Computed values

* BaCaZr2O6 (Cmcm): DFT (PBE) volume 14 Å³ per atom
* Heusler NbRu2Al, under 1.5 GPa pressure: DFT (PBEsol) volume 14 Å³ per atom [observed: NbRu2Al (Fm-3m) at ambient pressure: volume 14.43 Å³/atom (diffraction)]
* ordered Hf0.5Ti0.5O2 (Pc, No. 7): DFT-LDA density 7.686 g/cm³, mean distance to the nearest neighbour 1.898 Å, lattice constant a 4.894 Å, lattice constant b 4.909 Å, lattice constant c 5.259 Å, β of the conventional cell 96.78 ° [observed: Hf0.5Ti0.5O2 (Pbcn): density 7.21 g/cm³]
* Cd3Se2Te (P3m1, No. 156), +3% equibiaxial strain in (0001): MACE-MPA-0+D3(BJ) (machine-learned potential) volume 32 Å³ per atom
* TiNbO4 (I-4m2, No. 119): RPBE net moment 0.1 μB per atom
* SnGe2O6 (C2, No. 5), -2.4% equibiaxial strain in (001): DFT (PBE) (remark: doubtful) hole mass (harmonic mean over directions) 4.158 m_e
* VMnN (I41md, No. 109), [100] axis strained uniaxially by +4.5%: CHGNet 0.3.0 (machine-learned potential) volume 10 Å³ per atom
* Zr2TiMoN4 (I-4m2, No. 119), +2% equibiaxial strain in (001): DFT (PBEsol) density of states within about 0.2 eV of the Fermi level 0.563 states/eV per atom, energy relative to the unstrained cell 17.05 meV/atom, mean in-plane stress, positive in tension 12.09 GPa
* 1T-PtSe2: r2SCAN+D3(BJ)-ATM (remark: doubtful: it relaxed to a cell whose proportions differ from the given one's by over 8%) volume 21 Å³ per atom [observed: volume 20.18 Å³/atom (diffraction)]
* CrMnSe2 (P-3m1), at 2.5 GPa: r2SCAN meta-GGA (remark: not the ground state) density of states within about 0.2 eV of the Fermi level 0.526 states/eV per atom, spin polarisation near the Fermi level 27.29 %, largest spin moment on one atom 4.044 μB
* ε-FeSi: SevenNet-l3i5 (machine-learned potential) (remark: without LO-TO splitting) top optical phonon 385 cm⁻¹ [observed: highest zone-centre phonon 436 cm⁻¹ (cubic B20, Raman scattering)]
* Sn2TiZrO6 (P4/mmm, No. 123): HSE06 hybrid DFT theoretical band gap 2.5 eV
* FeCoPtNi (Pmmm), at 4.5 GPa: DFT (PBE) longest distance from Co to its first shell of neighbours 2.597 Å, change in volume -2.078 %
* ordered AlAs0.5Sb0.5 (R3m, No. 160): r2SCAN meta-GGA (remark: doubtful: it includes the strain energy of another functional's geometry) energy of formation -0.4 eV per atom
* La2YAl3O9 (P-3m1): r2SCAN+D3(BJ)-ATM theoretical band gap 3.8 eV
* ordered Hf0.25Zr0.75S2 (P-43m, No. 215): DFT (PBEsol) energy of formation -1.4 eV per atom
* Nb2O5 (Pmmn, No. 59), +1.5% equibiaxial strain in (010): DFT-LDA mean electron mass 0.61 electron masses [observed: Nb2O5 (α): electron mass 4 m_e (oxygen-deficient, n-type, Seebeck effect)]
* ε-TiO: DFT (PBEsol) density 5.252 g/cm³, mean distance to the nearest neighbour 2.001 Å, lattice constant a 4.963 Å, lattice constant c 2.839 Å, shortest distance from Ti to another atom 1.959 Å [observed: a = 4.994, c = 2.877 Å (single crystal, X-ray diffraction); TiO (cubic, Fm-3m): density 4.93 g/cm³]
* Y3InN4 (C2/m, No. 12), ordering with C2/m symmetry, 42% of pairs unlike: r2SCAN meta-GGA volume 14 Å³ per atom
* ordered Cd0.75Zn0.25Se (Cm, No. 8): HSE06@PBE theoretical band gap 1.6 eV
* AgAlS2 (P3m1, No. 156), [1-100] axis strained uniaxially by +1%: AM05 volume 18 Å³ per atom [observed: unstrained AgAlS2 (P3m1): volume 18.14 Å³/atom (diffraction)]
* SrB6 (Pm-3m, No. 221), [110] axis strained uniaxially by -2.4%: r2SCAN meta-GGA volume 10 Å³ per atom
* ordered Ga0.5Al0.5As (P3m1, No. 156), +1.5% equibiaxial strain in (0001): PET-OMAD-S+D3(BJ) (machine-learned potential) volume 23 Å³ per atom
* CoNiSi4 (C2/m), +2.25% shear strain between [010] and [001]: DFT (PBEsol) theoretical band gap 0.0 eV